Simulation summary

We ran DFT (PBEsol) on Cu2CdZnO4 [P4/mmm] and found that its lowest Γ-point phonon frequency excluding acoustic modes (imaginary reported as negative) is 86.07 cm-1.
When Zr2TaCo2Si3 [Cmc21, #36] (+1.6% biaxial strain in the (001) plane) is calculated with DFT (PBEsol), the longest Zr–neighbour distance in the first coordination sphere is 3.385 Å and the perpendicular strain ε⊥ along the (001) normal is -0.979 %.
We ran DFT (PBEsol) on TiWCo6 [P-6m2, #187] and found that its density of electronic states g(E) within roughly 0.2 eV on either side of the Fermi level is 0.948 states/eV per atom.
We ran WC on a sheet of C (+1.6% biaxial strain in its plane) (remark: without LO-TO splitting) and found that its highest phonon wavenumber at q = 0 (without LO–TO splitting) is 1495 cm-1.
We ran PBE0@PBE on rock-salt KF and found that its computed Eg^dir is 9.180 eV. As measured, it has a band gap of 11.0 eV (rock-salt, approximate).
We ran DFT (PBE) on a sheet of MoReS4 (+0.8% biaxial strain in its plane) and found that its lowest Γ-point phonon frequency excluding acoustic modes (imaginary reported as negative) is 112.8 cm-1.
When a sheet of CrPSe4 (+3% biaxial strain in its plane) is calculated with HSE06 hybrid DFT, the total magnetic moment per atom is 0.50 Bohr magnetons per atom.
When NbSiC2 [P3m1, #156] (+2% uniaxial strain along [11-20]) is calculated with DFT (PBEsol), the density of electronic states g(E) within roughly 0.4 eV on either side of the Fermi level is 0.240 states/eV per atom, the strain energy per atom is 3.851 meV per atom and the tension-positive uniaxial stress is 5.392 GPa.
We ran PET-OMAD-S (machine-learned potential) on Sb2O5 [P21/c, #14] and found that its V/N is 11.6 Å³ per atom. When Sb2O5 (C2/c) is measured, the volume is 11.37 Å³/atom (diffraction).
When MgCdPI [P3m1, #156] (+0.5% biaxial strain in the (0001) plane) is calculated with DFT-LDA, the computed band gap is 0.33 eV.
When a nanosheet of ZnSc2Se4 is calculated with DFT (PBEsol), the electron affinity χ is 4.39 eV.
When ordered Zr0.5Ti0.5O2 [I41/amd, #141] (+1% biaxial strain in the (100) plane) is calculated with DFT-LDA, the computed Eg^dir is 3.193 eV. As measured, unstrained Zr0.5Ti0.5O2 (alloy, Pbcn) has a band gap of 3.65 eV (diffuse reflectance at room temperature).
We ran r2SCAN meta-GGA on CsRbPt3S4 [Cmmm, #65] and found that its ρ_calc is 6.487 g/cm3, its average nearest-neighbor distance ⟨dNN⟩ is 2.650 Å, its a-axis lattice constant is 10.95 Å, its b-axis length is 13.53 Å and its c-axis length is 6.439 Å.
When Ni2HfTiO6 [R3, #146] (-1.6% biaxial strain in the (0001) plane) is calculated with r2SCAN meta-GGA, the maximum spin magnetic moment on a single atom is 1.657 μ_B.
We ran HSE06@PBE on a nanosheet of ordered MoTe1.5S0.5 (+2.4% biaxial strain in its plane) and found that its computed band gap is 1.22 eV.
When PdCo2NiO4 [P2/m] (-1.5% biaxial strain in the (100) plane) is calculated with DFT (PBE), the V/N is 10.0 Å³ per atom.
When NaLiFe2F6 [Amm2, #38] (+0.5% uniaxial strain along [100]) is calculated with SevenNet-l3i5 (machine-learned potential) (remark: doubtful: it relaxed to a cell whose proportions differ from the given one's by over 8%), the V/N is 12.0 Å³ per atom.
We ran r2SCAN meta-GGA on Ni6ZnO8 [P-1, #2] and found that its total magnetic moment per atom is 0.13 Bohr magnetons per atom.
We ran vdW-DF-C09 on Sr2HfSnO6 [P4/mmm, #123] and found that its E_f is -3.15 eV per atom.
When diamond-cubic Ge [Fd-3m] is calculated with CHGNet 0.3.0 (machine-learned potential), the V/N is 23.9 Å³ per atom. Experiment gives Ge (Fd-3m) a volume of 22.63 Å³/atom (298 K, diffraction).
When alpha-CuInSe2 (-2% uniaxial strain along [001]) is calculated with MACE-MPA-0+D3(BJ) (machine-learned potential), the strain energy per atom is 0.886 meV per atom and the tension-positive uniaxial stress is -0.564 GPa.
When ordered Ta0.5Nb0.5N [P4/mmm, #123] is calculated with DFT (PBE) (remark: doubtful), the density of electronic states g(E) within roughly 0.2 eV on either side of the Fermi level is 0.468 states/eV per atom.
We ran DFT-LDA on NiCu3 [Cmmm, #65] (+1.2% biaxial strain in the (100) plane) and found that its density of electronic states g(E) within roughly 0.2 eV on either side of the Fermi level is 0.497 states/eV per atom and its mean Fermi velocity ⟨vF⟩ is 5.058 10⁵ m/s.
We ran LDA+U on cubic perovskite PbTiO3 and found that its computed Eg^dir is 1.857 eV.
We ran DFT (PBE) on defect pyrochlore CsW2O6 and found that its V/N is 15.8 Å³ per atom.
We ran GW (G0W0@PBE) on ordered Sn0.5Ge0.5C3 [P-42m, #111] and found that its computed band gap is 1.44 eV.
We ran MS2 on a nanosheet of Mo3Nb2VS12 (+3% biaxial strain in its plane) and found that its density of electronic states g(E) within roughly 0.2 eV on either side of the Fermi level is 0.380 states/eV per atom.
We ran WC on HfN [Fm-3m] (on the lattice of InN) and found that its density of electronic states g(E) within roughly 0.2 eV on either side of the Fermi level is 0.339 states/eV per atom and its mean Fermi velocity ⟨vF⟩ is 10.04 10⁵ m/s.
We ran DFT-LDA on Sr2ZrTiO6 [P4/mmm, #123] and found that its CBM effective mass is 0.56 mₑ.
We ran SevenNet-0 (machine-learned potential) on Cu2ScGaO4 [P-3m1, #164] and found that its E_f is -1.86 eV per atom.
When AlBN2 [P-6m2] is calculated with vdW-DF-C09 (remark: doubtful: it relaxed to a cell whose proportions differ from the given one's by over 8%), the V/N is 10.7 Å³ per atom.
We ran RPBE on WC-type NbN [P-6m2] and found that its V/N is 11.1 Å³ per atom. In experiments on it, the volume is 10.44 Å³/atom (diffraction).